DFT results

## Cs2FI (R-3m)
PET-MAD-S 1.6 (machine-learned potential) results
elastic constant C44: 11.64 GPa

## rock salt lanthanum monoselenide
DFT (PBE) results
elastic constant C44: 16.70 GPa
Poisson's ratio (Hill average): 0.298
longitudinal speed of sound in a polycrystal: 4.207 km/s
transverse speed of sound in a polycrystal: 2.256 km/s
elastic Debye temperature: 245.8 K
experimental value: Debye temperature = 231 K (calorimetric, low-temperature specific heat)

## delta-vanadium mononitride
rSCAN results
elastic constant C44: 140.0 GPa
Poisson's ratio (Hill average): 0.281
longitudinal speed of sound in a polycrystal: 9.601 km/s
transverse speed of sound in a polycrystal: 5.300 km/s
elastic Debye temperature: 858.3 K
experimental value: Debye temperature = 527 K (NaCl type, 298 K, diffraction, X-ray Debye-Waller factors); VN (Fm-3m): C44 = 133 GPa (film, line-focus acoustic microscopy), Poisson's ratio = 0.256 (film, VRH average of measured elastic constants)

## trigonal Co5 Ge2 Ru2 Si2 (P3m1)
MACE-MPA-0 (machine-learned potential) results
elastic constant C44: 44.56 GPa
Poisson's ratio (Hill average): 0.372
longitudinal speed of sound in a polycrystal: 5.570 km/s
transverse speed of sound in a polycrystal: 2.511 km/s
elastic Debye temperature: 360.1 K